DFT results

Compound	Symmetry	Functional	Result	experiment
KNiO2	Pmmn	r²SCAN+U	G-modulus 33 GPa; E-modulus 86 GPa	-
CaSb2S4	Pnma	r²SCAN+rVV10	volume per atom 25.1 Å3/atom	-
Rb2RuAs2	Fd-3m	r2SCAN	calculated density 4.51 g/cm³; cohesive energy 2.84 eV/atom; DOS at the Fermi level 0.774 per eV per atom	-
ZrTaAsS	P3m1	r²SCAN+rVV10	formation enthalpy -1.21 eV/atom	-
a-type KCuF3	-	HSE06	maximum local moment m_max 0.81 μB; net magnetization 0.00 T; energetic preference for ferromagnetism over the lowest-lying alternative ordering -28 meV per magnetic atom	ordered moment 0.49 μB (for Cu, neutron diffraction)
LuAgMgTe3	R3m	r2SCAN	magnetic moment 0.00 μ_B/atom	-
SnSb2Te4	R3m	r²SCAN+rVV10	G-modulus 20 GPa; E-modulus 50 GPa	-
ottemannite Sn2S3	-	HSE06+D3	volume per atom 22.3 Å3/atom	volume 23.34 Å³/atom (diffraction)